Simulation summary

We ran r²SCAN on monoclinic ordered In$_{0.5}$Ga$_{0.5}$As in No. 8 (ε$_{biax}$ = +0.75% in the (001) plane) and found that its unit-cell parameter a is 15.54 Å, its unit cell dimension b is 4.178 Å, its cell length c is 7.191 Å, its calculated density is 5.385 g/cc, its average distance from each atom to its closest neighbor is 2.513 Å and its distance from indium to the closest atom in its first coordination shell is 2.606 Å. We ran HISS+SOC on rhombohedral Lu$_{4}$Ba$_{3}$O$_{9}$ in No. 146 (+1.5% shear deformation between [1-100] and [0001]) and found that its calculated energy band gap is 5.70 eV. Experiment gives unstrained Lu4Ba3O9 (R3) a band gap of 5.64 eV (powder, diffuse reflectance). We ran HSE06+D3(BJ) on triclinic AuSH in No. 2 (remark: without LO-TO splitting) and found that its highest Γ-point phonon frequency is 4110 1/cm. We ran HISS+SOC on LaNiBi in F-43m (+1.2% shear strain between [001] and [110]) (remark: without LO-TO splitting) and found that its highest Γ-point phonon frequency is 141 1/cm.